Computed values

Formula & Symmetry & System & Functional & Remark & net spin moment [μ_B/atom] & experimental value \\
\hline
NiAs-type chromium(II) telluride & - & - & r2SCAN & - & 2.00 & saturation moment per atom = 1.25 μB \\
Fe3IrPt3Ni5 & #47 & - & WC & - & 1.11 & - \\
Ni & Fm-3m & - & r2SCAN & - & 0.70 & saturation moment per atom = 0.606 μB (at absolute zero) \\
spinel zinc thiochromite & - & - & revPBE & - & 0.86 & saturation moment per atom = 0.8571 μB (single crystal, in a saturating field, 1.5 K, pulsed-field magnetisation) \\
GdEu2Ni7B2 & P63/mmc & - & PBE+U & - & 1.79 & - \\
Ti4Fe2In5 & #10 & - & PBE & - & 0.00 & - \\
FeRhGe & P-62m & - & PBEsol & - & 0.96 & - \\
Bi2FeAlO6 & #146 & (0001)-plane biaxial strain: +2%, cell clamped out of plane & PBE+U & not the ground state & 0.50 & - \\
MnSb & P63/mmc & - & RPBE & - & 1.59 & saturation moment per atom = 1.75 μB \\
Cu2CdGeO4 & #164 & - & r2SCAN & - & 0.08 & - \\
HfVS4 & - & sheet & PBEsol & - & 0.17 & - \\
La4Ni3O8 & I4/mmm & +2% biaxial strain in the (100) plane, other dimensions held & PBE & doubtful & 0.13 & - \\
Hf2ZrV2Se10 & R3m & - & PBE & - & 0.25 & - \\
LiCoNbO4 & #95 & - & r2SCAN & - & 0.43 & - \\
ordered CrI0.5Br2.5 & - & sheet & HSEsol & - & 0.75 & - \\
Heusler MnRh2Ge & Fm-3m & - & WC & - & 1.17 & saturation moment per atom = 1.07 μB (L21, spontaneous magnetisation at 4.2 or 5 K) \\
rutile-type ferrous fluoride & - & - & LDA+U & - & 0.00 & FeF2 (amorphous): saturation moment per atom = 1.3 μB (film, approximate; saturated at high field, below 21 K, magnetization) \\
Li3Cr4O8 & #166 & - & r2SCAN & - & 0.73 & - \\
cubic Mn3Ga & Fm-3m & - & WC & not the ground state & 0.75 & Mn3Ga (cubic D0_3, Fm-3m): saturation moment per atom = 0.133 μB (film, 300 K, on V-buffered MgO, possible atomic disorder) \\
FeCo2 & #12 & biaxially strained by +3% in the (001) plane & PBEsol & - & 1.92 & - \\
Sr2Cu3O4Br2 & I4/mmm & - & vdW-DF & - & 0.00 & - \\
molysite (iron(III) chloride) & #148 & - & LDA & not the ground state & 1.22 & - \\
Ba2NaRuO6 & #225 & - & r2SCAN & - & 0.10 & - \\
Mn6RuPdN2 & #123 & - & r2SCAN & - & 1.98 & - \\